Computed values

| crystal | space group | case | functional | remark | result | experiment |
|---|---|---|---|---|---|---|
| In4 S1 Se2 Te1 | Pm, No. 6 | - | rVV10 | without LO-TO splitting | highest optical phonon frequency at Γ 259 cm-1 | - |
| ordered Ge₀.₂₅Si₀.₇₅ | R-3, No. 148 | uniaxial strain ε = +0.5% along [0001] | r²SCAN | - | density of states within about 0.2 eV of the Fermi energy 0.065 states/eV per atom; energy relative to the unstrained structure 0.208 meV/atom; uniaxial stress (+ tensile, − compressive) 0.784 GPa | - |
| MgYPt2Al2 | P-3m1 | - | HSE | - | calculated Eg 0.00 eV | - |
| Al1 Cs1 Se3 | Cc, No. 9 | ε_biax = +1.6% in the (001) plane | B3LYP | - | mean atomic volume 38.8 Å^3/atom | - |
| Hf3SnO8 | Immm | - | GGA-PBEsol | without LO-TO splitting | highest optical phonon frequency at Γ 775 cm-1 | - |
| Fe1 Ir3 | P4/mmm, No. 123 | ε_biax = +1.2% in the (110) plane | PET-OMat-S (machine-learned potential) | - | mean atomic volume 14.2 Å^3/atom | - |
| Ba1 Pt1 Zn1 | P6₃/mmc, No. 194 | - | GGA-PBEsol | - | mean atomic volume 25.0 Å^3/atom | - |
| CrB-type NbB | - | +3% [001]/[010] shear strain | PET-OMAD-S (machine-learned potential) | - | lowest optical-branch frequency at the BZ center (negative for an imaginary mode) 200.6 cm-1 | - |
| Ca1 Ge1 Pt2 Si1 | I4mm, No. 107 | - | HISS | - | calculated Eg 0.00 eV | - |
| C1 Si3 Ta8 | P422, No. 89 | - | GGA-PBEsol | - | enthalpy of formation -0.43 eV atom⁻¹ | - |
| Al2 Co2 Si1 | P-3m1, No. 164 | - | MACE-MPA-0 (machine-learned potential) | - | bulk modulus B0 183 GPa | - |
| Ge2 Hf1 | Cmcm, No. 63 | ε_biax = -1.5% in the (001) plane | r²SCAN+D3(BJ)-ATM | - | density of states within about 0.2 eV of the Fermi energy 0.243 states/eV per atom; energy relative to the unstrained structure 5.670 meV/atom; half-trace of the in-plane stress tensor (compression negative) -3.505 GPa | - |
| O1 Zn1 | P3m1, No. 156 | - | r²SCAN | - | mean atomic volume 11.8 Å^3/atom | O1 Zn1 (P63mc): volume = 11.90 Å³/atom (293 K, diffraction) |
| MoCuZn | P4mm | on the lattice of MoIrZn | HISS+SOC | - | calculated Eg 0.00 eV | - |
| GeSiO4 | Cmmm | -2% biaxial strain in the (001) plane | PET-MAD-S 1.6 (machine-learned potential) | - | energy relative to the unstrained structure 10.37 meV/atom; half-trace of the in-plane stress tensor (compression negative) -10.18 GPa | - |
| Si1 Ti1 Zr1 | I4/mmm, No. 139 | - | WC | - | density of states within about 0.2 eV of the Fermi energy 0.943 states/eV per atom | - |
| Cd1 Hg2 S2 Se1 | Cmc2₁, No. 36 | - | r²SCAN+D3(BJ) | - | enthalpy of formation -0.43 eV atom⁻¹ | - |
| zircon-type HfSiO₄ | - | +1.5% [110]/[001] shear strain | r²SCAN | - | mean nearest-neighbour distance 1.702 Å; shortest O–neighbor distance in the first coordination shell 1.621 Å; longest O bond length in the first coordination shell 1.626 Å | - |
| Y3Rh2Ag | P4/mmm | -1.5% biaxial strain in the (001) plane | GGA-PBEsol | - | cell length a 3.361 Å; lattice constant c 10.79 Å; calculated density 7.909 g/cm³; mean nearest-neighbour distance 2.943 Å; shortest Y–neighbor distance in the first coordination shell 2.903 Å; longest Y bond length in the first coordination shell 3.402 Å | - |
| Nb3 Rh1 | P4/mmm, No. 123 | - | RPA@r²SCAN | - | energy relative to the Pm-3n phase 50.36 meV/atom | - |
| Cd2 Mg1 Se3 | Imm2, No. 44 | - | PET-OMat-S (machine-learned potential) | - | lowest optical-branch frequency at the BZ center (negative for an imaginary mode) 44.14 cm-1; Tr(κL)/3 at 300 K 5.757 W/m-K; directionally averaged lattice thermal conductivity at 300 K without isotope scattering 5.884 W/m-K | - |
| Ag1 Ga2 Y3 | P4/mmm, No. 123 | - | HSE | - | lowest optical-branch frequency at the BZ center (negative for an imaginary mode) 73.87 cm-1 | - |
| Nb2 O6 Pb1 | C2/m, No. 12 | ε_biax = -1.5% in the (001) plane | HSE | - | mean atomic volume 14.6 Å^3/atom | unstrained Nb2 O6 Pb1 (R3m): volume = 13.62 Å³/atom (diffraction) |
| Ti3Ir2NiAl3 | P-62m | +3% biaxial strain in the (0001) plane | BEEF-vdW | - | density of states within about 0.2 eV of the Fermi energy 0.567 states/eV per atom; energy relative to the unstrained structure 24.25 meV/atom; half-trace of the in-plane stress tensor (compression negative) 8.330 GPa | - |